{"compound": "O2Si", "space_group": "P1, #1", "system": "under biaxial strain of -1% in the (001) plane", "expt.": "unstrained O2Si (P1): volume = 14.74 Å³/atom (diffraction)", "method": "non-SCC DFTB (tight binding)", "volume [Å³ per atom]": 16.0}
{"compound": "HfSn3O6", "space_group": "P4/mmm", "system": "at 2 GPa", "method": "revTPSS", "volume [Å³ per atom]": 13.5}
{"compound": "NbMoS3Se", "space_group": "P3m1", "method": "PBE+D3(BJ)", "volume [Å³ per atom]": 18.5}
{"compound": "Co9HgTlPb", "space_group": "I4mm", "method": "PBE", "volume [Å³ per atom]": 13.7}
{"compound": "ordered LaCl1.5I1.5", "space_group": "Amm2, #38", "system": "uniaxially strained by +0.75% along [100]", "method": "PBE+D3(BJ)", "volume [Å³ per atom]": 31.6}
{"compound": "N2SiZn", "space_group": "P3m1, #156", "system": "under biaxial strain of -0.75% in the (0001) plane", "method": "PET-OMat-S (machine-learned potential)", "volume [Å³ per atom]": 10.6}
{"compound": "AlBiO6Pb2", "space_group": "Fm-3m, #225", "method": "SevenNet-l3i5 (machine-learned potential)", "volume [Å³ per atom]": 13.3}
{"compound": "GePd2", "space_group": "Pnma, #62", "method": "MACE-MPA-0 (machine-learned potential)", "volume [Å³ per atom]": 15.5}
{"compound": "wurtzite CdTe", "space_group": "P6_3mc, #186", "expt.": "CdTe (F-43m): volume = 34.01 Å³/atom (diffraction)", "method": "Stillinger-Weber (force field)", "volume [Å³ per atom]": 34.0}
{"compound": "As2CdMg2", "space_group": "P-3m1, #164", "method": "SCAN", "volume [Å³ per atom]": 21.9}
{"compound": "O9Pb3Ti2Zr", "space_group": "P4mm, #99", "system": "under biaxial strain of +2.25% in the (001) plane", "method": "PBE", "volume [Å³ per atom]": 14.0}
{"compound": "ScZn4", "space_group": "I4/mmm, #139", "method": "PBEsol", "volume [Å³ per atom]": 15.6}
{"compound": "Ge2HfO6Zr", "space_group": "R3m, #160", "method": "PBEsol", "volume [Å³ per atom]": 14.0}
{"compound": "Ag2S", "space_group": "Fm-3m, #225", "expt.": "Ag2S (P21/c): volume = 17.97 Å³/atom (diffraction)", "method": "PET-OMat-S+D3(BJ) (machine-learned potential)", "volume [Å³ per atom]": 19.2}
{"compound": "HfMoNa2O6", "space_group": "R3, #146", "method": "PBE", "volume [Å³ per atom]": 12.3}
{"compound": "MoO8V3", "space_group": "C2/m, #12", "system": "under biaxial strain of +0.75% in the (001) plane", "method": "r2SCAN", "volume [Å³ per atom]": 10.3}
{"compound": "Ge3Sn", "space_group": "P3m1", "method": "GFN1-xTB (tight binding)", "volume [Å³ per atom]": 26.3}
{"compound": "AlCu", "space_group": "Pm-3m, #221", "expt.": "AlCu (C2/m): volume = 14.03 Å³/atom (diffraction)", "method": "optB86b-vdW", "volume [Å³ per atom]": 13.2}
{"compound": "tetragonal MgO6Sr2W", "system": "at 10 GPa", "method": "LAK", "volume [Å³ per atom]": 11.9}
{"compound": "HfZr3O8", "space_group": "P1", "method": "MACE-MPA-0+D3(BJ) (machine-learned potential)", "volume [Å³ per atom]": 12.0}
{"compound": "cubic PbTiO3", "space_group": "Pm-3m", "system": "at 4 GPa", "expt.": "PbTiO3 (P4mm) at ambient pressure: volume = 12.67 Å³/atom (158 K, diffraction)", "method": "PBE", "volume [Å³ per atom]": 12.2}
{"compound": "LaScBr4Cl2", "space_group": "Pm", "system": "+0.75% uniaxial strain along [001]", "method": "r2SCAN", "volume [Å³ per atom]": 32.0}
{"compound": "AlGaIn2Sb4", "space_group": "R3m, #160", "method": "PET-OMat-S (machine-learned potential)", "volume [Å³ per atom]": 33.3}
{"compound": "rock-salt NTi", "system": "uniaxially strained by +0.8% along [001]", "expt.": "unstrained NTi (Fm-3m): volume = 9.51 Å³/atom (diffraction)", "method": "PBEsol", "volume [Å³ per atom]": 9.4}